First-principles data

Formula & Symmetry & System & Functional & Remark & Result & measured \\
\hline
Ni₅CaSi₃ & Cmcm & (001) surface & r2SCAN meta-GGA & on (001), with the saddle 0.26 eV below the gas & CO dissociation barrier starting from the gas-phase molecule at the r2SCAN level 0.00 eV & - \\
Hf₄BN₂ & R-3m & - & DFT (PBEsol) & - & bulk modulus 200 GPa & - \\
bismuth indate & Pna2₁ & - & r2SCAN+rVV10 & - & mean atomic volume 14 Å³ per atom & volume 13.99 Å³/atom (diffraction) \\
Hf₄CaN₆ & C2/m & - & r2SCAN meta-GGA & - & bulk modulus 157 GPa & - \\
Ga₇AsSe₂₀ & Cm & (001) surface & r2SCAN+rVV10 & - & surface formation energy 0.2 J/m^2 & - \\
Y₄AsTe₃ & Cmmm & (201) surface & r2SCAN meta-GGA & - & workfunction 3.0 eV & - \\
Ni₂La₃Si₃ & Cmcm & (010) surface, no spin & r2SCAN meta-GGA & - & workfunction 3.0 eV & - \\
Sc2BiSe & P-6m2 & (10-10) surface & RPBE & - & RPBE ΔE_ads(*H) -0.74 eV & - \\